First-principles data

| Formula | Space group | Case | observed | Functional | Remark | Result |
|---|---|---|---|---|---|---|
| W4S3Se5 | P3m1, trigonal | ε_biax = -2% in the (0001) plane | - | PBE+D3(BJ) | - | volume 18.3 Å^3/atom |
| Cs2AgSbCl6 double perovskite | Fm-3m | +2% biaxial strain in the (110) plane | - | PBEsol+D3(BJ) | - | hole eff. mass (directional harmonic avg.) 0.337 mₑ; strain energy Es 2.857 meV/atom; mean in-plane stress (negative in compression) 0.921 GPa |
| TaMo | Pm-3m, cubic | strained +5.4% in shear between [001] and [110] | - | PBEsol | doubtful | strain energy Es 8.140 meV/atom |
| zinc(II) selenide | - | - | volume = 22.55 Å³/atom (diffraction) | PBEsol+D3(BJ) | - | volume 21.7 Å^3/atom |
| 4H-silicon carbide | - | ε_biax = +1.6% in the (11-20) plane | - | PBEsol | - | strain component in the direction normal to (11-20) -0.507 % |
| CdHgZn2S4 | P3m1, trigonal | - | - | PBEsol | - | volume 22.0 Å^3/atom |
| Hf2Sn2TeS3Se4 | - | two-dimensional crystal | - | PBEsol | doubtful: the gap is so narrow that the bands may be crossed or inverted | calculated Eg^dir 0.155 eV |
| Cd2Zn2S3Se | P3m1 | - | - | Stillinger-Weber (force field) | - | B0 74 GPa |
| hcp rhenium | P63/mmc, hexagonal | under 10 GPa pressure | Re (P63/mmc) at ambient pressure: volume = 14.71 Å³/atom (diffraction) | optB88-vdW | - | volume 14.6 Å^3/atom |
| HfZrNbN3 | P3m1, trigonal | - | - | PBE+D3(BJ) | - | volume 11.3 Å^3/atom |
| In4Te2SeS | P3m1 | +1% uniaxial strain along [11-20], other dimensions held | - | HSE06 | doubtful: the step to a band edge, which was taken from another method's bands, may not hold here | calculated Eg^dir 0.493 eV |
| cubic SZO | Pm-3m, cubic | - | SrZrO3 (Pnma): formation enthalpy = -422.6 kcal/mol, or -3.665 eV/atom (298 K) | LAK | - | formation energy per atom -3.61 eV per atom |
| In3PAs2 | Pmm2 | +1% biaxial strain in the (001) plane | unstrained In3PAs2 (alloy, F-43m): band gap = 0.7 eV (0 K, transmission edge and photoluminescence) | vdW-DF-cx | - | calculated E_gap 0.00 eV |
| Ca3BN3 | P4/mmm, tetragonal | +2.25% [100] uniaxial strain, lateral dimensions fixed | - | PBEsol | - | mean nearest-neighbour distance 1.900 Å; shortest N nearest-neighbour distance 1.355 Å; longest N–neighbour distance in the first coordination sphere 2.521 Å |
| K6TiMnO7 | Pc, monoclinic | - | - | PBE+U | - | maximum atom-resolved spin moment 2.930 μ_B |
| MnP-type NiSi | Pnma | at 4.5 GPa | NiSi (Pnma) at ambient pressure: volume = 12.09 Å³/atom (diffraction) | SevenNet-l3i5 (machine-learned potential) | - | volume 11.9 Å^3/atom |